Calculated properties

MnSn2O2Cl2 [C2/m], spins 120° spiral by LDA+U → largest on-site spin moment 4.015 μB, energy relative to the ferromagnetically initialized state -9.093 meV per Mn atom
IrMn [P4/mmm], +2.4% shear strain between [110] and [001] by HSE06 (remark: doubtful: the result may have an error that comes from the set-up or the analysis) → largest on-site spin moment 4.210 μB
FeSeSN3Cl2 [P-1] by r²SCANh → largest on-site spin moment 3.043 μB
triuranium octoxide [Cmmm], Cmmm starting structure by rVV10+U → largest on-site spin moment 0.878 μB
wolframite-type nickel tungstate, 4 GPa by r2SCAN → largest on-site spin moment 1.654 μB; vs experiment: NiWO4 (P2/c): ordered moment 2.25 μB (for Ni, by neutron diffraction, on a single crystal)
Hf3NbCu4 [P4/mmm] by HLE17 (remark: doubtful) → largest on-site spin moment 0.580 μB
Ba2CuFeO3S [P4/nmm], -3.6% biaxial strain in the (100) plane, other dimensions held by HSE06 → largest on-site spin moment 4.133 μB
MnRh2Ga [Fm-3m], ↑↑↓↓ spin order by N12 → largest on-site spin moment 3.432 μB, energy relative to the ferromagnetically initialized state 77.05 meV per Mn atom
TlFeCl6 [R-3] by r2SCAN → largest on-site spin moment 3.957 μB
Sr2CoZnO2S2 [P3m1] by HSE06 → largest on-site spin moment 2.589 μB
Ba2CoHgO4 [P2/m] by HSE06 → largest on-site spin moment 2.281 μB
CuSiF6 [P-1], on the lattice of CuGeF6 by HSE06 → largest on-site spin moment 0.880 μB
ordered Ni2Sn0.5Si0.5O4 [F-43m], FM configuration by PBEsol+SOC → largest on-site spin moment 1.535 μB, largest single-atom μ_orb (magnitude) 0.138 μB
ScV3CoO8 [Cc] by r2SCAN → largest on-site spin moment 2.630 μB
MgAg2MnO4 [P2/m], biaxially strained by -2.25% in the (001) plane by PBEsol+SOC → largest on-site spin moment 2.702 μB, largest single-atom μ_orb (magnitude) 0.018 μB
Nb3Co8Pt [P3m1], 12 GPa by PBEsol → largest on-site spin moment 0.507 μB
IrAsO2F6 [Cmmm] by r²SCAN+D3(BJ) → largest on-site spin moment 1.270 μB
PbVO3 [P2_1/m], FM by WC → largest on-site spin moment 0.957 μB
SmHO2 [P2_1/m] by HSE06 → largest on-site spin moment 4.896 μB
CsErCdTe3 [Cmcm], +1.5% [001] uniaxial strain, lateral dimensions fixed by HSE06 → largest on-site spin moment 3.004 μB
LiSc2OsO6 [P21/c] by r²SCAN-L → largest on-site spin moment 1.981 μB
UCu2P2O10 [C2/m] by r2SCAN → largest on-site spin moment 0.715 μB
TiCr2NbO8 [C222], fixed TiV2NbO8 cell by HSE06 → largest on-site spin moment 2.552 μB
C20H14MnS10 [P-1] by rVV10 → largest on-site spin moment 3.212 μB